crystal  symmetry  system  lab value  functional  calculated band gap [eV]
lead tin titanium oxide Pb3SnTi2O9  Cm, #8  +1% uniaxial strain along [010], other dimensions held  -  PBE0  4.31
scandium sesquioxide (Sc2O3)  R3m, #160  -  Sc2O3 (Ia-3): band gap 6.3 eV  DFT-PBEsol  2.93
B4P2AsSb  Pmm2, #25  -1% uniaxial strain along [001]  -  GLLB-SC  0.96
rutile TiO2  P42/mnm  +1.5% biaxial strain in the (001) plane, other dimensions held  unstrained TiO2 (rutile, P42/mnm): band gap 3.0 eV (bulk)  GFN1-xTB (tight binding)  1.51
gallium aluminum nitride Ga2AlN3  P3m1, #156  at 12 GPa  Ga2AlN3 (alloy, P63mc): band gap 4.09 eV (film, photoluminescence peak)  HSE06@PBE  3.90
lead tin titanium oxide Pb2SnTiO6  R3m, #160  +1.6% uniaxial strain along [0001]  -  DFT-HSE06  3.95
indium aluminum phosphide In2AlP3  P3m1, #156  -  -  PBE0@PBE  2.61
potassium copper oxide KCu3O2  R-3m, #166  at 2.5 GPa  -  HSE03  2.80
rock salt potassium bromide  Fm-3m, #225  -  band gap 7.4 eV  GW (G₀W₀@PBEsol)  6.97
Au3Sb2Sn  Cmmm, #65  -  -  AM05  0.00
zinc selenite (ZnSeO3)  Pbca, #61  -  -  DFT-PBE  4.06
GaAlPAs  P3m1  +0.5% biaxial strain in the (0001) plane  -  HSE06@PBE  1.87